DFT-r2SCAN run on NbO5Ta (P1) finished: ΔE_mix vs. Cm Ta2O5 and Cm Nb2O5 = 4.711 meV atom⁻¹
AM05 run on zinc-blende Si0.5Ge0.5, neutral interstitial germanium (Ge_i), 32-atom host supercell finished: calculated width of the largest electronic gap close to EF = 0.259 eV, calculated HOMO-LUMO gap = 0.259 eV; vs experiment: Si0.5Ge0.5 (alloy, amorphous): optical gap = 1.43 eV (film, hydrogenated a-Si,Ge:H, about 50 at.% Ge, magnetron sputtered, Tauc plot)
PET-OMAD-S (machine-learned potential) run on ordered Mg0.25Zn0.75GeTe3 (Pm) finished: mean atomic volume = 28.0 Å³ per atom
HSE03 run on ordered InP0.6As0.4 (Cm), antimony on the arsenic site (SbAs) (site 2 of 2), site fraction 1/6 finished: calculated width of the largest electronic gap close to EF = 0.490 eV, calculated HOMO-LUMO gap = 0.490 eV; vs experiment: InP0.6As0.4 (alloy, F-43m): band gap = 0.93 eV (film, 4 K, photoluminescence)
rev-vdW-DF2 run on MoO5Sn (P21/m) finished: mean interlayer d-spacing = 6.986 Å
DFT-PBE run on NbPt2Al3 (Pmc21), Cu substituting for Pt (11-fold site), 1 in 8 finished: N(E) within ~0.4 eV of EF = 0.499 states/eV per atom
DFT-PBE run on Pt3Te5Se (R3), neutral Pt-on-Te antisite (site 1 of 3), 36-atom cell, from the pure elements finished: E_form = 1.08 eV
PET-OMat-S+D3(BJ) (machine-learned potential) run on OZn (F-43m) finished: mean atomic volume = 12.1 Å³ per atom; vs experiment: OZn (P63mc): volume = 11.80 Å³/atom (diffraction)
DFT-PBEsol run on CdS (P63/mmc), (10-10) face, slab thickness = 13.2 Å finished: specific surface energy = 0.56 J m-2
DFT-PBE run on MoP (P-6m2), (11-20) face, slab thickness = 4.9 Å finished: specific surface energy = 2.19 J m-2
BLYP run on half-Heusler ScNiSb (F-43m), neutral Ni-on-Sc antisite, 24-atom cell (remark: doubtful: the moment doesn't fit the electron count, so bands are partly filled on this k-mesh) finished: net spin magnetisation per cell = 1.451 μ_B, highest spin moment of any atom = 0.734 μ_B
rev-vdW-DF2 run on ordered Sn0.5Ge0.5Se (Pmc21), 2D sheet, 2 ML (remark: doubtful) finished: cleavage energy = 0.52 J m-2